First-principles data

Calculations on the (001) surface of MnFe6Ga3 (P21/m) with r²SCAN yield a surface energy of 1.8 J/m^2. Calculations on Nd2GaSe (#63) with r2SCAN+rVV10 yield a mass density of 6.91 g/cm3, a ΔE vs. competing phases of 8 meV atom⁻¹ and a DOS(EF) of 0.43 per eV per atom. As measured, Sb4Se3S3 (alloy, Pnma) has a band gap of 1.33 eV (nanostructure, optical absorption). Calculations on Sb4Se3S3 (#11) with HSE yield a calculated smallest direct band-gap energy Eg,dir of 1.64 eV. With r2SCAN+rVV10, we obtain for Ba2GeTe2Se2 (#11) a heat of formation of -1.4 eV per atom. With r²SCAN, we obtain for MnCo (Pm-3m) a maximum magnetic moment on an individual atom of 3.02 μ_B, a magnetisation μ0M of 2.05 T, an abs(P(EF)) of 85 % and a lowest energy among non-FM spin configurations, referenced to FM of 48 meV per magnetic atom. Calculations on the (11-22) surface of BaZnO2 (P3121) with r²SCAN yield a surface energy of 0.9 J/m^2. Calculations on AlGe (#14) with r²SCAN yield a calculated energy gap of 0.6 eV. Calculations on PbGe4O9 (C2) with Boltzmann equation in r2SCAN yield an off-diagonal share of the lattice thermal conductivity at 300 K from r2SCAN Boltzmann transport of 10.96 %, a highest-to-lowest directional ratio of lattice thermal conductivity κl at 300 K obtained by solving the BTE with r2SCAN force constants of 2.00, a 300 K lattice thermal conductivity (LTC) in the lowest-κ direction from r2SCAN Boltzmann transport calculations of 2.44 W m-1 K-1, a r2SCAN Boltzmann-equation mean phonon linewidth relative to frequency at 300 K of 1.94 % and a κl,avg at T = 300 K (r²SCAN) of 3.42 W m-1 K-1. Calculations on Cd2ZnTe3 (100) (#44) with r2SCAN+rVV10 yield an IP of 5.5 eV. With GGA-PBEsol, we obtain for Nb3P (I-4) a phonon contribution to the resistivity at T = 300 K along the best-conducting axis of 230.97 uOhm cm, a maximum-to-minimum directional resistivity ratio of 1.08, a ρph(77 K) from Ziman's resistivity formula of 34.13 uOhm cm, a temperature coefficient of resistivity (TCR) due to electron-phonon scattering at 300 K of 0.371 % per K, a Drude scattering time τ at 300 K of 7.0 fs and a plasma frequency (PBEsol) of 1.69 eV. With r2SCAN+rVV10, we obtain for SrRhBi2 (001) (#63) a workfunction of 3.9 eV. Calculations on Gd5Y3O12 (I212121) with r²SCAN yield a mass density of 6.69 g/cm3, a ΔE vs. competing phases of 0 meV atom⁻¹ and a cohesive energy of 7.11 eV per atom. Calculations on Ca2VO3 (#12) with r2SCAN+U yield a net magnetization of 0.0 μB per atom. With r²SCAN, we obtain for Mg3Nb2O8 (010) (#12) an IP of 6.6 eV. With Boltzmann equation in r2SCAN, we obtain for Ruddlesden-Popper Ca3Ti2O7 an off-diagonal share of the lattice thermal conductivity at 300 K from r2SCAN Boltzmann transport of 31.91 %, a highest-to-lowest directional ratio of lattice thermal conductivity κl at 300 K obtained by solving the BTE with r2SCAN force constants of 1.09, a 300 K lattice thermal conductivity (LTC) in the lowest-κ direction from r2SCAN Boltzmann transport calculations of 3.32 W m-1 K-1, a r2SCAN Boltzmann-equation mean phonon linewidth relative to frequency at 300 K of 3.78 % and a κl,avg at T = 300 K (r²SCAN) of 3.5 W m-1 K-1. Calculations on CuIn2AsTe2 (#119) with HSE yield a calculated energy gap of 0.6 eV.